Ga5P2As3 (R3m) / rev-vdW-DF2 / computed band gap: 0.4 eV; vs experimental value: GaAs0.6P0.4 (alloy, F-43m): band gap 1.91 eV (300 K)
B3N2P (Imm2) / PET-OMAD-S (machine-learned potential) / lowest optical phonon at the zone centre (negative if imaginary): 369.3 cm⁻¹
BaSrCd4Sb4 (P2/m) / DFT (PBE) / mean distance from the Sr site to its 6 nearest neighbours: 3.435 Å
GaAl3N4 (Pm) / DFT (PBE) / lattice constant a: 5.082 Å / lattice constant b: 3.150 Å / lattice constant c: 5.454 Å / density: 3.931 g/cm³ / mean distance to the nearest neighbour: 1.908 Å / β of the conventional cell: 90.04 °
LaNi2Si3 (P6/mmm), under biaxial strain of +2.4% in the (0001) plane / DFT (PBEsol) / density of states within about 0.2 eV of the Fermi level: 0.479 states/eV per atom / energy relative to the unstrained cell: 12.19 meV/atom / mean in-plane stress, positive in tension: 5.263 GPa
Sr2ZrSnO6 (Fm-3m) / SevenNet-0 (machine-learned potential) / formation energy: -2.7 eV per atom
Ti3AlN (Pm-3m), uniaxially strained by +2% along [110] / DFT (PBEsol) / lowest optical phonon at the zone centre (negative if imaginary): 175.7 cm⁻¹
Pt2Mo-type VNi2, under biaxial strain of -1.5% in the (010) plane / MEAM (force field) (remark: doubtful: it relaxed to a cell whose proportions differ from the given one's by over 8%) / volume: 12 Å³ per atom; vs experimental value: unstrained VNi2 (Immm): volume 11.57 Å³/atom (diffraction)